{"formula": "rutile-type ZrO2", "case": "+2% biaxial strain in the (001) plane", "xc": "PBEsol", "remark": "without LO-TO splitting", "highest phonon wavenumber at q = 0 (without LO–TO splitting) [cm⁻¹]": 735, "expt.": "unstrained ZrO2 (monoclinic, P21/c): highest zone-centre phonon 753 cm⁻¹ (powder, Raman spectroscopy)"}
{"formula": "ZnZrNi2", "sg": "P4/mmm", "case": "on the lattice of MgZrNi2", "xc": "SevenNet-l3i5 (machine-learned potential)", "remark": "without LO-TO splitting", "highest phonon wavenumber at q = 0 (without LO–TO splitting) [cm⁻¹]": 154}
{"formula": "CuBiW2O8", "sg": "P1", "xc": "PBEsol", "remark": "without LO-TO splitting", "highest phonon wavenumber at q = 0 (without LO–TO splitting) [cm⁻¹]": 874}
{"formula": "Ag2CdSnSe4", "sg": "I-42m", "xc": "PBEsol", "remark": "without LO-TO splitting", "highest phonon wavenumber at q = 0 (without LO–TO splitting) [cm⁻¹]": 221}
{"formula": "tetragonal Bi2AsN", "sg": "P4/mmm, #123", "case": "on the lattice of Y2AsN", "xc": "PET-OMat-S (machine-learned potential)", "remark": "without LO-TO splitting", "highest phonon wavenumber at q = 0 (without LO–TO splitting) [cm⁻¹]": 184}
{"formula": "cubic AlCo2Si", "sg": "Fm-3m, #225", "case": "+0.8% biaxial strain in the (110) plane", "xc": "r2SCAN", "remark": "without LO-TO splitting", "highest phonon wavenumber at q = 0 (without LO–TO splitting) [cm⁻¹]": 378}
{"formula": "tetragonal BiZrY", "sg": "I4/mmm, #139", "case": "on the lattice of ScZrBi", "xc": "HSE06", "remark": "without LO-TO splitting", "highest phonon wavenumber at q = 0 (without LO–TO splitting) [cm⁻¹]": 224}
{"formula": "NiAs-type TiS", "case": "-3.6% uniaxial strain along [1-100], other dimensions held", "xc": "PET-MAD-S 1.6 (machine-learned potential)", "remark": "without LO-TO splitting", "highest phonon wavenumber at q = 0 (without LO–TO splitting) [cm⁻¹]": 348}